DFT results

| Compound | Space group | Case | Method | Atomic volume [Å³/atom] | experiment |
|---|---|---|---|---|---|
| TeSeO4 | Cc | - | r²SCAN+rVV10 | 15.1 | TeSeO4 (P1): volume = 15.14 Å³/atom (diffraction) |
| La<sub>2</sub>Ga<sub>2</sub>O<sub>3</sub> | No. 164 | without spin polarization | DFT-r2SCAN | 17.2 | - |
| WSeF<sub>2</sub> | No. 127 | - | r²SCAN+U+rVV10 | 19.1 | - |
| YBiIn<sub>2</sub>O<sub>6</sub> | No. 139 | - | r²SCAN+rVV10 | 12.8 | - |
| LaMn3C | R-3m | - | DFT-r2SCAN | 15.5 | - |
| MgMnTa<sub>2</sub>Se<sub>6</sub> | No. 166 | - | r²SCAN+rVV10 | 20.5 | - |
| CuPd<sub>2</sub>F<sub>6</sub> | No. 61 | - | DFT-r2SCAN | 12.0 | - |
| LiCo2Ge | Fm-3m | - | DFT-r2SCAN | 10.8 | volume = 11.41 Å³/atom (diffraction) |
| Sr<sub>2</sub>IrSiSe<sub>6</sub> | No. 2 | - | DFT-r2SCAN | 26.6 | - |
| CuNbO<sub>3</sub> | No. 12 | - | vdW-DF-cx | 13.6 | volume = 13.54 Å³/atom (diffraction) |
| Ge<sub>2</sub>SeS | No. 6 | - | rev-vdW-DF2 | 22.0 | - |
| BiGaO<sub>3</sub> | No. 11 | - | DFT-r2SCAN | 13.3 | - |
| Ni<sub>3</sub>ZrO<sub>5</sub> | No. 63 | - | r²SCAN+U | 9.9 | - |
| Cs<sub>3</sub>Ag<sub>3</sub>Bi<sub>2</sub> | No. 217 | - | DFT-r2SCAN | 39.6 | - |
| Ti4CN2 | Pnma | no spin | r²SCAN+rVV10 | 10.9 | - |
| Sr<sub>3</sub>Nb<sub>2</sub>CS<sub>4</sub> | No. 10 | - | DFT-r2SCAN | 22.7 | - |
| Be<sub>7</sub>O<sub>4</sub>N<sub>2</sub> | No. 194 | - | r²SCAN+rVV10 | 6.8 | - |
| ScPS4 | C2/m | - | r²SCAN+rVV10 | 22.6 | - |
| CoInTeO<sub>5</sub> | No. 14 | - | r²SCAN+U+rVV10 | 13.4 | - |
| Ti2SiO6 | P-31m | - | DFT-r2SCAN | 9.2 | - |
| ZrOSe | Pnma | - | r²SCAN+rVV10 | 16.4 | - |
| BaSnNbN<sub>3</sub> | No. 33 | - | DFT-r2SCAN | 19.6 | - |
| Bi<sub>3</sub>O<sub>2</sub>Se<sub>3</sub> | No. 139 | - | r²SCAN+D4 | 22.6 | - |
| NiPd<sub>2</sub>O<sub>3</sub> | No. 131 | - | r²SCAN+U | 12.0 | - |
| Y6ZrO12 | R-3 | - | DFT-r2SCAN | 13.8 | - |
| Y<sub>2</sub>ZrBi<sub>2</sub>Se | No. 194 | - | DFT-r2SCAN | 27.5 | - |
| Fe<sub>2</sub>VO<sub>5</sub> | No. 15 | - | r²SCAN+U | 12.3 | - |
| InTiF<sub>4</sub> | No. 33 | - | r²SCAN+U | 15.5 | - |
| Mg<sub>3</sub>InN<sub>3</sub> | No. 194 | - | DFT-r2SCAN | 14.8 | - |
| WSbO5 | P21 | - | r²SCAN+rVV10 | 12.5 | - |
| TiSi | Pnma | no spin | DFT-r2SCAN | 14.7 | - |
| tetragonal Mn<sub>2</sub>RhSn | - | - | DFT-r2SCAN | 15.7 | - |